DFT results

yttrium orthoaluminate (R32)
functional: PBEsol
a: 5.335 Å
lattice constant c: 13.77 Å
mass per unit volume: 4.811 g/cm^3
mean nearest-neighbor separation: 2.007 Å
Y–neighbour distance averaged over the 6 closest atoms: 2.257 Å
measured: YAlO3 (orthorhombic perovskite, Pnma): density = 5.35 g/cm³

layered hexagonal AlN (P63/mmc)
functional: PBE
a: 3.312 Å
lattice constant c: 4.187 Å
mass per unit volume: 3.422 g/cm^3
mean nearest-neighbor separation: 1.912 Å
shortest nearest-neighbor distance: 1.912 Å
measured: AlN (cph, P63mc): density = 3.27 g/cm³ (from lattice parameter)

vanadium monosulfide (Pnma)
functional: PBEsol
a: 5.771 Å
b lattice parameter: 3.152 Å
lattice constant c: 5.722 Å
mass per unit volume: 5.297 g/cm^3
mean nearest-neighbor separation: 2.305 Å
shortest nearest-neighbor distance: 2.305 Å
measured: a = 5.854, b = 3.31, c = 5.825 Å (diffraction, on the paper's own axes); VS (phase not stated): density = 4.89 g/cm³

In4AsSb3 (Amm2)
functional: PBE
a: 4.621 Å
b lattice parameter: 9.251 Å
lattice constant c: 13.02 Å
mass per unit volume: 5.368 g/cm^3
mean nearest-neighbor separation: 2.781 Å
Sb–neighbour distance averaged over the 4 closest atoms: 2.857 Å

GaBSb2 (R3m), point defect Si_Sb (next to 3 B and 1 Ga), on 1 of 14 sublattice sites
functional: PBEsol
a: 3.926 Å
lattice constant c: 20.06 Å
doped-site bond distance d_avg, averaged over the 4 nearest neighbours: 2.221 Å
ΔV_atom/V_atom: -2.982 %

TiNiSi2, (100) film, about 8 Å thick (on the ordered crystal's own axes)
functional: PBEsol
a: 4.939 Å
b lattice parameter: 5.432 Å
mean nearest-neighbor separation: 2.378 Å
distance between the outermost atomic planes: 5.944 Å

HfMo (Cmmm)
functional: PBE
a: 3.356 Å
b lattice parameter: 4.905 Å
lattice constant c: 4.462 Å
mass per unit volume: 12.41 g/cm^3
mean nearest-neighbor separation: 2.792 Å
shortest nearest-neighbor distance: 2.792 Å

ThFe3 (R-3m)
functional: PBEsol
a: 5.041 Å
lattice constant c: 24.62 Å
mass per unit volume: 11.02 g/cm^3
mean nearest-neighbor separation: 2.582 Å
Th–neighbour distance averaged over the 16 closest atoms: 3.065 Å
measured: a = 5.22, c = 24.96 Å (PuNi3 type)